{"compound": "rhodium ditelluride (RhTe2)", "space_group": "Pnnm", "system": "[010] axis strained by +1%, remaining dimensions unchanged", "method": "GGA-PBE", "remark": "doubtful: the average over energy may be far from the value at the Fermi level itself, and can even change the other way", "density of states within about 0.2 eV of the Fermi level [states/eV per atom]": 0.777}
{"compound": "Zr3Cl4F2", "system": "sheet", "method": "AM05", "remark": "doubtful", "mean electron mass [m_e]": 0.93}
{"compound": "InSc6B2Sb", "space_group": "P4/mmm", "method": "GGA-PBEsol", "density of states within about 0.2 eV of the Fermi level [states/eV per atom]": 0.303}
{"compound": "GeS2", "space_group": "I-42d", "method": "GGA-PBE", "volume [Å³/atom]": 25.4, "measured": "volume 22.88 Å³/atom (diffraction)"}
{"compound": "CdMnTe2", "space_group": "R3m", "system": "magnetic moments reversed on every other (10-11) plane", "method": "GGA-PBE", "net moment [μB/atom]": 0.00}
{"compound": "MnAlNaO4", "space_group": "P6222", "method": "PBE+U", "volume [Å³/atom]": 15.6}
{"compound": "Zr2LaNaO6", "space_group": "P4/mmm", "method": "MACE-MPA-0 (machine-learned potential)", "remark": "without LO-TO splitting", "top optical phonon [cm-1]": 772}
{"compound": "Ti3MoN2", "space_group": "Imm2", "system": "-3% biaxial strain in the (100) plane", "method": "GGA-PBEsol", "remark": "doubtful: the average over energy may be far from the value at the Fermi level itself, and can even change the other way", "density of states within about 0.2 eV of the Fermi level [states/eV per atom]": 0.648}
{"compound": "titanium dioxide (TiO2)", "space_group": "P3121", "system": "uniaxial [0001] strain of +1.5%", "method": "GGA-PBE", "energy relative to the unstrained cell [meV/atom]": 0.628, "uniaxial stress, positive in tension [GPa]": 0.704}
{"compound": "GaAlN2", "space_group": "Pmn21", "system": "+0.8% biaxial strain in the (001) plane", "method": "GGA-PBE", "volume [Å³/atom]": 11.3}
{"compound": "ZrHf3N4", "space_group": "C2/m", "system": "-2% biaxial strain parallel to (010)", "method": "GGA-PBE", "longest distance from N to its first shell of neighbours [Å]": 2.304, "strain normal to the (010) plane [%]": 1.534}
{"compound": "MnCrIn2O6", "space_group": "P21/c", "method": "r2SCAN meta-GGA", "net moment [μB/atom]": 0.70}